First-principles data

| Crystal | Space group | measured | Functional | Remark | Result |
|---|---|---|---|---|---|
| Ca16AuSi7O32 | Cm | - | HSEsol | the magnetic order is undecided | maximum atomic magnetic moment μ_max 0.75 μB; saturation magnetization 0.05 T |
| BiW₇(P₂O₇)₈ | P-1, No. 2 | - | r2SCAN+U | the magnetic order is undecided | maximum atomic magnetic moment μ_max 0.98 μB; saturation magnetization 0.10 T; energy change from FM to the most stable non-FM ordering 0.0 meV per magnetic atom |
| NiAl2O4 | Pnma | - | r2SCAN+U | - | maximum atomic magnetic moment μ_max 1.67 μB; saturation magnetization 0.00 T; energy change from FM to the most stable non-FM ordering -2.7 meV per magnetic atom |
| Sr₂FeSbO₆ | C2/m, No. 12 | - | r2SCAN+rVV10 | - | maximum atomic magnetic moment μ_max 3.90 μB; saturation magnetization 0.00 T; energy change from FM to the most stable non-FM ordering -63 meV per magnetic atom |
| KSbO3-type La₃Ir₃O₁₁ | - | - | r2SCAN meta-GGA | the magnetic order is undecided | maximum atomic magnetic moment μ_max 0.49 μB; saturation magnetization 0.00 T; magnitude of the spin polarisation P at the Fermi energy 0.00 %; energy change from FM to the most stable non-FM ordering -25 meV per magnetic atom |
| ordered CeSb₀.₈As₀.₂ | I4/mmm, No. 139 | - | r2SCAN+rVV10 | - | maximum atomic magnetic moment μ_max 1.02 μB; saturation magnetization 0.00 T; magnitude of the spin polarisation P at the Fermi energy 0.00 %; energy change from FM to the most stable non-FM ordering -10 meV per magnetic atom |
| Sc7Ga2Te2 | Imm2 | - | r2SCAN meta-GGA | - | maximum atomic magnetic moment μ_max 0.32 μB; saturation magnetization 0.00 T; magnitude of the spin polarisation P at the Fermi energy 0.00 %; energy change from FM to the most stable non-FM ordering -9 meV per magnetic atom |
| InRuO4 | P21/c | - | r2SCAN meta-GGA | - | maximum atomic magnetic moment μ_max 1.43 μB; saturation magnetization 0.00 T; energy change from FM to the most stable non-FM ordering -129 meV per magnetic atom |
| MgMn₈Si₁₀O₃₀ | P1, No. 1 | - | r2SCAN+U | the magnetic order is undecided | maximum atomic magnetic moment μ_max 4.27 μB; saturation magnetization 0.21 T; energy change from FM to the most stable non-FM ordering -2 meV per magnetic atom |
| Ga₇Ru(BF₄)₈ | P1, No. 1 | - | r2SCAN0 | the magnetic order is undecided | maximum atomic magnetic moment μ_max 2.50 μB; saturation magnetization 0.05 T |
| V₈Ga | C2/m, No. 12 | - | r2SCAN meta-GGA | - | maximum atomic magnetic moment μ_max 1.13 μB; saturation magnetization 0.00 T; magnitude of the spin polarisation P at the Fermi energy 0.00 % |
| Ag₂₄Mg₇VF₄₈ | P-1, No. 2 | - | r2SCAN meta-GGA | the magnetic order is undecided | maximum atomic magnetic moment μ_max 0.54 μB; saturation magnetization 0.05 T; magnitude of the spin polarisation P at the Fermi energy 99 %; energy change from FM to the most stable non-FM ordering -7 meV per magnetic atom |
| Ti₃O₅ | C2/m, No. 12 | - | r2SCAN+U | - | maximum atomic magnetic moment μ_max 0.59 μB; saturation magnetization 0.00 T; energy change from FM to the most stable non-FM ordering -65 meV per magnetic atom |
| PdIn₂₄As₇Se₄₈ | P1, No. 1 | - | r2SCAN+rVV10 | the magnetic order is undecided | maximum atomic magnetic moment μ_max 0.36 μB; saturation magnetization 0.01 T; energy change from FM to the most stable non-FM ordering 0.0 meV per magnetic atom |
| Sc₇Cu₂Te₂ | Imm2, No. 44 | - | r2SCAN meta-GGA | the magnetic order is undecided | maximum atomic magnetic moment μ_max 0.19 μB; saturation magnetization 0.09 T; magnitude of the spin polarisation P at the Fermi energy 19 %; energy change from FM to the most stable non-FM ordering 2 meV per magnetic atom |
| TiFe₆Ga₆ | Immm, No. 71 | - | r2SCAN meta-GGA | - | maximum atomic magnetic moment μ_max 2.50 μB; saturation magnetization 0.90 T; magnitude of the spin polarisation P at the Fermi energy 37 %; energy change from FM to the most stable non-FM ordering 24 meV per magnetic atom |
| Sc₃Tl | Pm-3m, No. 221 | - | r2SCAN meta-GGA | - | maximum atomic magnetic moment μ_max 0.50 μB; saturation magnetization 0.24 T; magnitude of the spin polarisation P at the Fermi energy 80 %; energy change from FM to the most stable non-FM ordering 18 meV per magnetic atom |
| Ga₇Ti₈RuF₄₈ | P-1, No. 2 | - | r2SCAN+U | the magnetic order is undecided | maximum atomic magnetic moment μ_max 0.72 μB; saturation magnetization 0.10 T |
| Ag₁₆CuHg₇Si₈O₃₂ | P2, No. 3 | - | r2SCAN meta-GGA | the magnetic order is undecided | maximum atomic magnetic moment μ_max 0.65 μB; saturation magnetization 0.01 T; energy change from FM to the most stable non-FM ordering 0.0 meV per magnetic atom |
| Li₂Fe(SO₄)₂ | P2₁/c, No. 14 | ordered moment = 3.23 μB (for Fe, 1.85 K, neutron powder diffraction) | r2SCAN+U | - | maximum atomic magnetic moment μ_max 3.52 μB; saturation magnetization 0.00 T; energy change from FM to the most stable non-FM ordering -3 meV per magnetic atom |
| Na₃Fe₄CrO₉ | C2/c, No. 15 | - | r2SCAN+rVV10 | - | maximum atomic magnetic moment μ_max 3.53 μB; saturation magnetization 0.00 T; energy change from FM to the most stable non-FM ordering -326 meV per magnetic atom |
| Co5Si | Pmmn | - | r2SCAN meta-GGA | - | maximum atomic magnetic moment μ_max 1.81 μB; saturation magnetization 1.48 T; magnitude of the spin polarisation P at the Fermi energy 58 %; energy change from FM to the most stable non-FM ordering 52 meV per magnetic atom |
| Nb₂Al₃ | I4/mmm, No. 139 | - | r2SCAN meta-GGA | the magnetic order is undecided | maximum atomic magnetic moment μ_max 0.10 μB; saturation magnetization 0.05 T; magnitude of the spin polarisation P at the Fermi energy 5 %; energy change from FM to the most stable non-FM ordering 1 meV per magnetic atom |
| Hf4Ni15Al | P4/mmm | - | r2SCAN+rVV10 | the magnetic order is undecided | maximum atomic magnetic moment μ_max 0.15 μB; saturation magnetization 0.01 T; magnitude of the spin polarisation P at the Fermi energy 63 %; energy change from FM to the most stable non-FM ordering 0.0 meV per magnetic atom |
| Gd₃Ni₆In₂ | Im-3m, No. 229 | - | r2SCAN meta-GGA | the magnetic order is undecided | maximum atomic magnetic moment μ_max 7.08 μB; saturation magnetization 1.35 T; magnitude of the spin polarisation P at the Fermi energy 5 %; energy change from FM to the most stable non-FM ordering 1 meV per magnetic atom |
| Pd₁₅TiSe₃₂ | P1, No. 1 | - | r2SCAN meta-GGA | the magnetic order is undecided | maximum atomic magnetic moment μ_max 0.67 μB; saturation magnetization 0.02 T; magnitude of the spin polarisation P at the Fermi energy 37 %; energy change from FM to the most stable non-FM ordering 0.0 meV per magnetic atom |
| Lu₁₂Ta₃TcO₂₈ | C2, No. 5 | - | r2SCAN meta-GGA | the magnetic order is undecided | maximum atomic magnetic moment μ_max 1.03 μB; saturation magnetization 0.04 T; energy change from FM to the most stable non-FM ordering 0.0 meV per magnetic atom |
| CoB₂O₄ | C2/c, No. 15 | - | r2SCANh | the magnetic order is undecided | maximum atomic magnetic moment μ_max 2.63 μB; saturation magnetization 0.64 T; energy change from FM to the most stable non-FM ordering 3 meV per magnetic atom |
| Hg₈Cd₁₅NbSe₁₆S₈ | P1, No. 1 | - | r2SCAN+rVV10 | the magnetic order is undecided | maximum atomic magnetic moment μ_max 1.08 μB; saturation magnetization 0.02 T; magnitude of the spin polarisation P at the Fermi energy 14 %; energy change from FM to the most stable non-FM ordering -1 meV per magnetic atom |
| double perovskite La₂NiPtO₆ | - | - | r2SCAN meta-GGA | - | maximum atomic magnetic moment μ_max 1.58 μB; saturation magnetization 0.00 T; energy change from FM to the most stable non-FM ordering -6 meV per magnetic atom |
| Mn2Pt5Al | Pbam | - | r2SCAN meta-GGA | the magnetic order is undecided | maximum atomic magnetic moment μ_max 4.07 μB; saturation magnetization 0.00 T; magnitude of the spin polarisation P at the Fermi energy 0.00 %; energy change from FM to the most stable non-FM ordering -5 meV per magnetic atom |
| Si₁₅AsF₆₄ | P-43m, No. 215 | - | rev-vdW-DF2 | the magnetic order is undecided | maximum atomic magnetic moment μ_max 0.16 μB; saturation magnetization 0.01 T |